Computed values

PBEsol+SOC predicts that LaTeF (space group P6₃/mmc) (lattice parameters set to LaSeF values) has a computed band gap of 0.34 eV.
hybrid DFT (HSE06) predicts that Ir₂TaB₄ (space group Immm) has a computed band gap of 0.00 eV.
hybrid DFT (HSE06) predicts that SrAlGa4 (space group P6/mmm) (on the lattice of SrMgGa4) has a computed band gap of 0.00 eV.
DD-r²SCANH predicts that BaB₂PbO₆ (space group R-3) has a computed band gap of 4.90 eV.
HSE12s gives In₄AuCuSc₆ (space group I4/mmm) ((001) in-plane biaxial strain of +3%) a computed band gap of 0.00 eV.
HISS predicts that body-centered cubic sulfur hexafluoride (2 GPa) has a computed band gap of 10.84 eV.
hybrid DFT (HSE06) gives KBiSe2 (space group R3m) (at 1.5 GPa) a computed band gap of 1.67 eV. Measurements on KBiSe2 (R-3m) at ambient pressure find a band gap of 1.09 eV (powder, diffuse reflectance).
hybrid DFT (HSE06) gives InAlPAs (space group R3m) (-0.5% biaxial strain in the (0001) plane) a computed band gap of 2.07 eV.
WC predicts that Ge₅Si₃ (space group Pm) has a computed band gap of 0.22 eV.
hybrid DFT (HSE06) predicts that Sr2CdBi2 (space group Cmc21) (on the lattice of Sr2CdSb2) has a computed band gap of 0.60 eV.
evGW@r²SCAN predicts that Ti2Pt2GeSi (space group R3m) (-2.25% uniaxial strain along [0001]) has a computed band gap of 1.36 eV.
DFT-PBEsol gives GaAu₂Ti (space group P6₃/mmc) a computed band gap of 0.00 eV.
DFT (LDA) gives AuNi₂W (space group P4/mmm) a computed band gap of 0.00 eV.
PBEsol+DMFT gives Ni₂RhTi (space group P4/mmm) a computed band gap of 0.00 eV.
M08-SO gives CaC₂N₂S₂ (space group C2/c) a computed band gap of 6.93 eV.
DFT (r2SCAN) gives PtRhTi₂Ge₂ (space group P-6m2) a computed band gap of 0.00 eV.
HISS gives In₂ZnNi₆Sc₃ (space group Immm) a computed band gap of 0.00 eV.
AK13 gives B₂NP (space group P-4m2) ((001) in-plane biaxial strain of -2%) a computed band gap of 1.28 eV.
TPSSh gives ZnPbSSe (space group P6₃mc) (1 GPa) a computed band gap of 1.04 eV.
N12-SX predicts that AgPt₄Y (space group F-43m) has a computed band gap of 0.00 eV.
PBE0 gives Cs₄IF₃ (space group Pm-3m) a computed band gap of 5.99 eV.
hybrid DFT (HSE06) gives AlAuBa₂O₄ (space group P4/mmm) a computed band gap of 2.98 eV.
DFT (r2SCAN) gives SiGeO4 (space group P1) a computed band gap of 5.16 eV.
DFT (LDA) gives CuGeSbTe (space group R3m) a computed band gap of 0.00 eV.
hybrid DFT (HSE06) gives Zn5Se3Te2 (space group C2/m) a computed band gap of 0.00 eV.
hybrid DFT (HSE06) gives Rh₂MnSc (space group P4/mmm) a computed band gap of 0.00 eV.
hybrid DFT (HSE06) predicts that GaAlNa₂Se₄ (space group I-4) has a computed band gap of 3.25 eV.
r²SCAN+rVV10 gives Ti5Ir (space group Cmmm) a computed band gap of 0.00 eV.
rMS-RPBEl predicts that GaRh₂CaSi (space group I4mm) (5 GPa) has a computed band gap of 0.00 eV.
hybrid DFT (HSE06) predicts that niobium arsenide (space group P4/nmm) has a computed band gap of 0.00 eV. Measurements on NbAs (I41md) find a band gap of 0 eV (metallic, no gap).
HSE06+D3(BJ) gives cinnabar (mercury sulfide) a computed band gap of 2.27 eV. Experimentally, HgS (P3221) has a band gap of 2.0 eV (α (cinnabar, hexagonal)).
PBE0 gives barium triselenide (space group P-42₁m) a computed band gap of 2.65 eV. When BaSe3 (P-421m) is measured, the band gap is 1.6 eV (powder, optical absorption edge).